Computed values

Calculations on neutral hydrogen in an interstitial position in LuScCu2O2Se2 [P4mm] (pure-element reservoirs, 32-atom supercell) with optB86b-vdW (remark: doubtful: it includes the strain energy of another functional's geometry) yield an energy of formation of 1.47 eV.
With PBEsol, we obtain for Hf4MnFe3 [P4/mmm] a magnetic moment of 0.03 μB per atom.
With MS1, we obtain for Ag substituting for Ti in Ti2GaC MAX phase [P63/mmc] (1 in 16) (remark: doubtful: it includes the strain energy of another functional's geometry) an energy of substitution of 3.94 eV.
Calculations on PtAg3HgCu3 [Pmmm] with SevenNet-0 (machine-learned potential) yield a formation energy from the elements of 0.10 eV per atom.
With LDA, we obtain for InAl2P2As [I-4m2] a theoretical minimum direct energy gap of 1.574 eV.
Calculations on a (110)-oriented surface of perite (PbBiO2Cl) (10.2 Å thick) with r2SCAN yield a conduction band minimum below the vacuum level of 2.79 eV.
Calculations on La4FeRuRh2Ge8 [Cm] with SCAN+rVV10 (remark: doubtful: it includes the strain energy of another functional's geometry) yield a mixing energy relative to La2FeRhGe4 and La2RuRhGe4 in the Amm2 structure of -2.122 meV per atom.
With BEEF-vdW, we obtain for S substituting for O (site 1 of 2) in Ca5VO6 [C2/m] (1 in 24) (remark: not the ground state; doubtful: it includes the strain energy of another functional's geometry) an energy of substitution of 3.11 eV.
Calculations on Al substituting for Ga (12-fold site) in UPtGa5 [P4/mmm] (5% Al) with PBEsol (remark: not the ground state; doubtful) yield a total spin magnetic moment of the cell of 3.737 μ_B.
With BLYP, we obtain for a neutral sulfur self-interstitial in Sn4Ge2S3Te3 [Pm] (pure-element reservoirs, 24-atom supercell) (remark: doubtful: it includes the strain energy of another functional's geometry) an energy of formation of 1.65 eV.
Calculations on the (100) surface of InGaAl2P4 [I-42m] (8.4 Å film) with r2SCAN yield an IP of 5.56 eV.
Calculations on a neutral Y vacancy in Ca2Y2Au3 [R-3m] (28-atom cell) with PBEsol yield a DOS near E_F (about ±0.4 eV) of 0.738 states/eV per atom.
With B3PW91, we obtain for a radium atom occupying a cesium lattice site in cesium tetrafluoroborate [Pnma] (1 in every 4 substituted) a theoretical maximum bandgap in the neighbourhood of the Fermi energy of 8.207 eV and a theoretical energy gap between occupied and unoccupied states of 0.000 eV.
Calculations on a (100)-oriented surface of VTaC2 [C2/m] (12.9 Å thick) with r2SCAN+SOC yield a work function Φ of 3.88 eV.
Calculations on a (110)-oriented surface of orthorhombic lead chloride (3.6 Å thick) with PBEsol yield an E_surf of 0.20 J/m^2.
As measured, Ba2ZrTiO6 (alloy, Pm-3m) has a band gap of 3.3 eV (diffuse reflectance). Calculations on Ba2ZrTiO6 [Fm-3m] with HISS yield a theoretical maximum bandgap in the neighbourhood of the Fermi energy of 4.669 eV and a theoretical energy gap between occupied and unoccupied states of 4.669 eV.
Calculations on a neutral missing titanium atom in a sheet of HfTiSnS6 (pure-element reservoirs, 36-atom supercell) with HSE06 (remark: doubtful: it includes the strain energy of another functional's geometry) yield an energy of formation of 6.67 eV.
With r2SCAN, we obtain for a slab cut parallel to the (10-10) plane of BaGa5 (thickness ~8 Å, Au replacing the outermost Ga atoms) (remark: doubtful) a DOS near E_F (about ±0.2 eV) of 0.474 states/eV per atom.
With r2SCAN+rVV10, we obtain for a neutral Ni-on-Zr antisite in ZrNbNiP [P21/m] (32-atom cell, from the pure elements) (remark: doubtful: it includes the strain energy of another functional's geometry) an energy of formation of 3.00 eV.
With r2SCAN+SOC, we obtain for La2PtSi2 [C2/m] a DOS near E_F (about ±0.4 eV) of 0.564 states/eV per atom.
With LDA, we obtain for a (110)-oriented surface of TiVAl2 [P4/mmm] (3.8 Å thick) a magnetic moment of 0.14 μB per atom.
With SOGGA, we obtain for the (11-20) surface of CuBiS2 [R-3m] (10.4 Å film) a conduction band minimum below the vacuum level of 4.22 eV.
With HISS, we obtain for a (110)-oriented surface of Y2PdAg [P4/mmm] (19.8 Å thick) a theoretical energy gap of 0.00 eV.
With r2SCAN, we obtain for half-Heusler ErPdBi a theoretical energy gap of 0.00 eV.